Computed values

DFT (PBE) gives MgSb2O6 in P42/mnm a cell volume per atom of 11.7 A^3/atom. In experiments on MgSb2O6 (P42/mnm), the volume is 10.97 Å³/atom (diffraction).
r2SCAN meta-GGA gives MnFeCrS4 in Imma, no. 74 a ΔE_f of -0.88 eV/atom.
r2SCAN meta-GGA predicts that CaH(BH4) in Pmn2_1, no. 31 has a ΔE_f of -0.44 eV/atom.
r2SCAN meta-GGA gives TiCr2H6 in I4/mmm, no. 139 (NSP calculation) a cell volume per atom of 6.0 A^3/atom.
DFT (PBE) gives zirconia in P6_3/mmc, no. 194 a crystallographic density D_x of 2.46 g/cm3, a formation energy ΔE_cp relative to the most competing phases of 156 meV atom⁻¹ and a cohesive energy per atom of 7.41 eV/atom. Measurements on ZrO2 (phase not stated) find a density of 6.1 g/cm³ (ceramic, approximate value) and a cohesive energy of 7.573 eV per atom (heats of formation).
r2SCAN meta-GGA gives potassium plumbate in Cmc2_1, no. 36 (remark: the crystal is unstable) a reaction energy for O2 evolution of 2.12 eV per molecule.
HSE06 hybrid DFT gives LaMoN3 in R3c, no. 161 a calculated direct band gap of 2.32 eV.
r2SCAN meta-GGA predicts that Fr5Zr2Br2F11 in I4/mmm, no. 139 has a ΔE_f of -3.33 eV/atom.
r2SCAN+DMFT on the frontier bands at 600 K predicts that LiCuO2 in Fd-3m, no. 227 (bands: r2scan, kelvin: 600) has an instantaneous local magnetic moment along one axis from DMFT on the frontier bands of 1.99 Bohr magnetons.
DFT (PBE) gives A15 Nb3Os in Pm-3n a shear modulus G of 89.2 GPa and an elastic modulus of 237 GPa.
r2SCAN+D4 gives SiBr2 in P-1 a ΔE_f of -0.36 eV/atom.
r2SCAN+rVV10 gives α-BiBr in C2/m a ΔE_f of -0.53 eV/atom.
r2SCAN meta-GGA predicts that ordered SrHf0.5Zr0.5O3 in P2_1/c, no. 14 has a crystallographic density D_x of 6.52 g/cm3 and a cohesive energy per atom of 6.89 eV/atom.
r2SCAN+U gives MoBO3 in R-3c, no. 167 a net spin moment of 0.00 μB/atom.
HSE06 hybrid DFT predicts that ordered Rb0.5Na0.5HgCl3 in Pmn2_1, no. 31 has a calculated direct band gap of 3.69 eV.
DFT (PBE) gives Ta13Sn3 in Fm-3, no. 202 a ΔE_f of -0.06 eV/atom.
r2SCAN+rVV10 gives rubidium germanium chloride in P2_1/m, no. 11 a cell volume per atom of 29.6 A^3/atom. In the lab, RbGeCl3 (P21/m) shows a volume of 30.86 Å³/atom (diffraction).
r2SCAN+rVV10 predicts that BaSr4In2Bi in I4/mcm, no. 140 has a calculated band-gap energy of 0.00 eV.
r2SCAN+rVV10 gives MgGaSbTe in Pmm2 a net spin moment of 0.00 μB/atom.
a learned potential gives LaPt4Cd in F-43m, no. 216 (pair: Cd La) a minimum MLIP antisite pair formation energy (cells relaxed with the MLIP, not with DFT) of 1.71 eV and a machine-learned potential energy difference, lowest competing ordering minus the given structure, in cells relaxed by that potential and not by DFT (smallest cells, or any size if clearly below that structure) of 78 meV atom⁻¹.
HSE06 hybrid DFT predicts that Ba2PbWO6 in C2/m, no. 12 has a calculated direct band gap of 2.99 eV.
r2SCAN meta-GGA predicts that YCoSi in P4/nmm, no. 129 (NSP calculation) has a calculated band-gap energy of 0.00 eV.
HSE06 hybrid DFT gives RaBaPbTeO6 in P2_1/m, no. 11 a calculated band-gap energy of 3.06 eV.
r2SCAN meta-GGA predicts that SrCo2O6 in P-31m, no. 162 has a largest atomic magnetic moment of 1.08 Bohr magnetons, a μ_0M of 0.43 T, an unsigned degree of spin polarisation at E_F of 100 % and a min(E_non-FM) − E_FM of 4 meV per magnetic atom.